DFT results

1. intermetallic MgRh2In(110) slab (space group Fm-3m, No. 225), 8.9 Å thick layer: vdW-DF3-opt1 (remark: doubtful: it includes the strain energy of another functional's geometry) surface energy γ 1.78 J/m2
2. intermetallic NbMnFeAl (space group F-43m, No. 216), tantalum at the niobium position, 1 in every 8 substituted: r²SCAN energy of substitution 0.05 eV
3. chromium indium silicide Cr6InSi (space group Pm-3, No. 200), neutral silicon-on-indium antisite defect, supercell size: 32 atoms: r²SCAN mean density of states in a window of roughly ±0.4 eV centred on EF 0.711 states/eV per atom
4. stannite copper cadmium tin selenide (space group I-42m, No. 121), phosphorus at the copper position, 25% P-doped: M08-HX theoretical largest energy gap near the Fermi level 2.672 eV, theoretical electronic gap between occupied and empty levels 2.672 eV; vs measured: undoped Cu2CdSnSe4 (I-42m): band gap 0.96 eV
5. sodium titanium nickel sulfide Na2TiNi2S4 (space group P-1, No. 2), platinum at the nickel position, 1 in every 6 substituted: PBEsol mean density of states in a window of roughly ±0.4 eV centred on EF 0.542 states/eV per atom
6. δ-Al3Ni2, chromium at the aluminum position (6-fold site), 1 in every 18 substituted: r²SCAN energy of substitution 2.12 eV
7. Sc2Bi3SbTe9 (space group P1, No. 1), neutral tellurium-on-scandium antisite defect (site 2 of 2), 30-atom cell, chemical potentials of the pure elements: SCAN+rVV10 (remark: doubtful: it includes the strain energy of another functional's geometry) defect formation energy 3.95 eV
8. LuInSc2Tl4Se8 (space group C2/m, No. 12): vdW-DF-C09 (remark: doubtful: it includes the strain energy of another functional's geometry) ΔHf -1.16 eV per atom
9. SrCuAs (space group I41md), neutral Cu vacancy, 54-atom cell: PBEsol mean density of states in a window of roughly ±0.4 eV centred on EF 0.274 states/eV per atom
10. Mg8O2AsS5 (space group Cc, No. 9), dopant pair: middle: AM05 M_tot per cell 2 μ_B, maximum spin magnetic moment on a single atom 0.329 μ_B
11. IrZnIn2 (space group P63/mmc), (11-20) surface, 11.1 Å film: BEEF-vdW electron work function 4.57 eV
12. intermetallic TiNb2 (space group I4/mmm, No. 139): HSE06 mean density of states in a window of roughly ±0.2 eV centred on EF 1.466 states/eV per atom, mean Fermi velocity ⟨vF⟩ 3.807 10⁵ m/s
13. silver cadmium iodide(101) slab (space group I-42m, No. 121), 22.7 Å thick layer: HSE06 CBM depth below vacuum 3.66 eV
14. Ti2Ni3 (space group Cmcm), (001) surface, 8.5 Å film: HSE06 theoretical energy gap 0.00 eV
15. HfZr2Ga2 (space group P4/mbm): SCAN (remark: doubtful: it includes the strain energy of another functional's geometry) ΔHf -0.63 eV per atom
16. intermetallic Sc4NbCo5(110) slab (space group P4/mmm, No. 123), 8.7 Å thick layer: HISS magnetization M 0.30 μ_B/atom
17. Sc2GeTe4 (space group I-4m2), (100) surface, 8.7 Å film: HSEsol CBM depth below vacuum 3.96 eV
18. Ca2Au4SO7 (space group C2, No. 5), far configuration: r2SCAN+rVV10 energy of the pair relative to the two isolated defects 0.090 eV
19. nickel silicide Ni5Si (space group Cmmm, No. 65), (010) surface, 10.2 Å thick layer: PBEsol (remark: doubtful) electron spin polarization in an energy window around EF -28.15 %
20. magnesium chromium telluride MgCr5Te8 (space group F-43m, No. 216): PBEsol ΔHf -0.16 eV per atom
21. AgSbS2 (space group Pnma): PET-MAD-S 1.6 (machine-learned potential) G_VRH 10.59 GPa, Young's modulus E in the Hill approximation 28.76 GPa, highest Gamma-point phonon wavenumber of the calculated cell 325.7 1/cm, ν_VRH 0.357, longitudinal wave velocity of the polycrystalline aggregate 3.068 km s⁻¹, vt (polycrystal) 1.445 km s⁻¹
22. intermetallic Pd5AuAl6(001) slab (space group P2/m, No. 10), 6.5 Å thick layer: r²SCAN surface energy γ 1.32 J/m2
23. intermetallic Ba2Au6Tl3In3 (space group Pm, No. 6): HISS mean density of states in a window of roughly ±0.4 eV centred on EF 0.308 states/eV per atom, mixing energy relative to BaAu3In3 and BaAu3Tl3 in the Pmmn structure 1.856 meV atom⁻¹
24. ε-titanium monoxide, lanthanum at the titanium position (6-fold site), 1 in every 18 substituted: PBEsol mean density of states in a window of roughly ±0.4 eV centred on EF 0.183 states/eV per atom
25. intermetallic MnNi3Zn2(10-10) slab (space group P-3m1, No. 164), 3.5 Å thick layer: PBEsol theoretical energy gap 0.00 eV
26. ScSeS (space group C2/m), (001) surface, 15.1 Å film: LDA theoretical smallest valence-to-conduction band gap at the same k-point 0.932 eV
27. Ti5MoCo4 (space group P4/mmm): HSE12s mean density of states in a window of roughly ±0.4 eV centred on EF 0.621 states/eV per atom
28. potassium copper phosphide K2CuP (space group Cmcm, No. 63), neutral phosphorus-on-copper antisite defect, 32-atom cell, chemical potentials of the pure elements: vdW-DF3-opt1 defect formation energy 0.53 eV
29. nickel monoboride(001) slab (space group Pnma, No. 62), 11.8 Å thick layer: r²SCAN mean density of states in a window of roughly ±0.2 eV centred on EF 0.382 states/eV per atom
30. Fe3Sn (space group Pm-3m): PBEsol (remark: doubtful) mean density of states in a window of roughly ±0.2 eV centred on EF 0.825 states/eV per atom, mean Fermi velocity ⟨vF⟩ 2.908 10⁵ m/s, electron spin polarization in an energy window around EF -26.97 %
31. potassium strontium cadmium oxide K2SrCd2O4 (space group C2/m, No. 12), (010) surface, 3.7 Å thick layer: r2SCAN+D3(BJ)-ATM ionization potential (IP) 3.32 eV
32. ScHfIrCu (space group F-43m), Mo substituting for Hf, 1 in 8: HSE06 mean density of states in a window of roughly ±0.4 eV centred on EF 0.491 states/eV per atom